DFT results

formula & space group & case & functional & remark & result & experiment \\
\hline
ordered Zr₀.₇₅Ti₀.₂₅N & P4/mmm, No. 123 & Pb substitutional on Zr (site 1 of 2), +0.75% biaxial strain in the (001) plane, 1/12 doping & PW91 & - & electronic DOS in a window of about ±0.4 eV centered on the Fermi energy 0.384 states/eV per atom & - \\
Nb₄CN₂ & I4/mmm, No. 139 & - & PBE & - & electronic DOS in a window of about ±0.2 eV centered on the Fermi energy 0.474 states/eV per atom & - \\
half-Heusler NiZnSb & - & - & PBEsol & - & a-axis lattice constant 5.856 Å & - \\
Mo6C5 & C2/m & (110) surface, 13.3 Å film & PBE & - & average nearest-neighbour interatomic distance 2.047 Å; slab thickness between the outermost nuclei 12.06 Å; minimum distance between any two atoms 1.959 Å & - \\
(001)-oriented PdSbSe surface & P2₁3, No. 198 & 12.6 Å thick film & PBE & - & electronic DOS in a window of about ±0.2 eV centered on the Fermi energy 0.341 states/eV per atom & - \\
wurtzite LiBr & - & Ag substitutional on Li, on 1 of 18 sublattice sites & MS2 & doubtful: it includes the strain energy of another functional's geometry & substitutional energy 2.88 eV & - \\
wurtzite ZnTe & P6₃mc, No. 186 & - & PBEsol & - & a-axis lattice constant 4.278 Å; c-axis length 7.042 Å; mass density 5.742 g/cm^3; average nearest-neighbour interatomic distance 2.625 Å; average bond length from Zn to its 4 closest atoms 2.627 Å & a = 4.31, c = 7.09 Å (wurtzite, 298 K); ZnTe (F-43m): density = 5.64 g/cm³ (300 K) \\
(110)-oriented B2 TiRu surface & Pm3̄m, No. 221 & 6.5 Å thick film & PBEsol & - & electronic DOS in a window of about ±0.2 eV centered on the Fermi energy 0.774 states/eV per atom & - \\
ScAl₅N₆ & C2/m, No. 12 & S substitutional on N (site 2 of 2), on 1 of 18 sublattice sites & PBEsol & doubtful & total magnetization of the cell 0.219 Bohr magnetons; max. atomic spin moment ms 0.055 Bohr magnetons & - \\
ordered CdS₀.₂Te₀.₈ & R3m, No. 160 & Sb substitutional on Te (site 1 of 4), Sb doping level: 8.33% & LDA & doubtful & total magnetization of the cell 0.377 Bohr magnetons; max. atomic spin moment ms 0.050 Bohr magnetons & - \\
ordered In₁.₅Al₀.₅O₃ & R3, No. 146 & Ge substitutional on In (site 1 of 3), on 1 of 12 sublattice sites & r²SCAN & doubtful: it includes the strain energy of another functional's geometry & substitutional energy 2.07 eV & - \\
ZrCo₆Si₂Ge₄ & P6̄m2, No. 187 & - & r²SCAN+rVV10 & doubtful: the average over energy may be far from the value at the Fermi level itself, and can even change the other way & electronic DOS in a window of about ±0.4 eV centered on the Fermi energy 0.538 states/eV per atom & - \\
ordered RuGe₀.₂₅Si₀.₇₅ & R3, No. 146 & neutral H in an interstitial position, 32-atom supercell, elemental reference states & PBEsol & - & energy of formation 0.55 eV & - \\
(110)-oriented rocksalt TaC surface & Fm3̄m, No. 225 & 6.3 Å thick film & LDA & - & electronic DOS in a window of about ±0.2 eV centered on the Fermi energy 0.404 states/eV per atom & - \\
CoPdNi & P3m1 & (11-20) surface, 3.9 Å film & PET-OMat-S (machine-learned potential) & - & surface energy σ 1.89 J/m^2 & - \\
AgCuIn₄ & I422, No. 97 & neutral Cu on the In site, calculated in a cell of 24 atoms & PBEsol & - & electronic DOS in a window of about ±0.4 eV centered on the Fermi energy 0.396 states/eV per atom & - \\
trigonal GeSb₂Te₄ & - & neutral Ge monovacancy, 28-atom supercell, elemental reference states & PBE & - & energy of formation 0.57 eV & - \\
BaTaS₃ & P6₃/mmc, No. 194 & - & PBE & - & electronic DOS in a window of about ±0.2 eV centered on the Fermi energy 0.282 states/eV per atom & - \\
rutile VO2 & P42/mnm & In substituting for V, 1 in 8 & LAK & - & electronic DOS in a window of about ±0.4 eV centered on the Fermi energy 0.341 states/eV per atom; spin polarisation near the Fermi level 99.64 %; total magnetization of the cell 6 Bohr magnetons; max. atomic spin moment ms 1.131 Bohr magnetons & - \\
BaPbSn₂O₆ & Amm2, No. 38 & neutral Sn monovacancy, 30-atom supercell, elemental reference states & PBE & - & energy of formation 6.65 eV & - \\
GeSSe & P3m1, No. 156 & freestanding sheet, number of layers: 2 & r²SCAN+D3(BJ) & - & average nearest-neighbour interatomic distance 2.465 Å; thickness between the outermost atoms 8.887 Å; average interlayer spacing 6.019 Å & - \\
(110)-oriented β-Sn surface & - & 6.2 Å thick film & SevenNet-0 (machine-learned potential) & - & surface energy σ 0.37 J/m^2 & Sn (I41/amd): mean surface energy = 0.685 J/m² (at the melting point) \\
Zr₂Mo₂S₇Br & Pm, No. 6 & near pair & PBE+D3(BJ) & doubtful & electronic DOS in a window of about ±0.4 eV centered on the Fermi energy 0.326 states/eV per atom & - \\
ordered SnSe₀.₅S₁.₅ & P3̄m1, No. 164 & - & r²SCAN+D3(BJ) & - & average electron effective mass 0.46 m₀ & - \\
2H-MoTe₂ & P6₃/mmc, No. 194 & freestanding sheet, number of layers: 4 & rev-vdW-DF2 & - & CBM depth below vacuum 4.18 eV & MoTe2 (P63/mmc): electron affinity = 4.14 eV (film, 5.6 nm, UPS valence edge combined with the Tauc gap) \\
(111)-oriented antifluorite Mg₂Si surface & - & 7.3 Å thick film & HSE06@PBE & - & calculated energy band gap 1.20 eV & bulk Mg2Si (antifluorite, Fm-3m): band gap = 0.77 eV (0 K) \\
Ga2AlAs3 & Imm2 & (010) surface, 6.0 Å film & r²SCAN & doubtful: it includes the strain energy of another functional's geometry & surface energy σ 0.76 J/m^2 & - \\
(100)-oriented CoPdGe surface & P4/nmm, No. 129 & 5.4 Å thick film & optB88-vdW & - & work function 4.67 eV & - \\
(100)-oriented GaBi surface & P4/nmm, No. 129 & 4.7 Å thick film & PBE & - & work function 4.07 eV & - \\
(010)-oriented LiCoF₄ surface & P2₁/c, No. 14 & 7.2 Å thick film & HSE06 & not the ground state & magnetic moment 0.56 μB/atom & - \\
CaMn2Sb2 & P-3m1 & Bi substituting for Sb, 1 in 12 & PBEsol & doubtful: it includes the strain energy of another functional's geometry & substitutional energy 0.59 eV & - \\
ordered Cd₀.₅Mg₀.₅Te & P3m1, No. 156 & neutral Mg monovacancy, 36-atom supercell, elemental reference states & MACE-MPA-0+D3(BJ) (machine-learned potential) & - & energy of formation 2.45 eV & - \\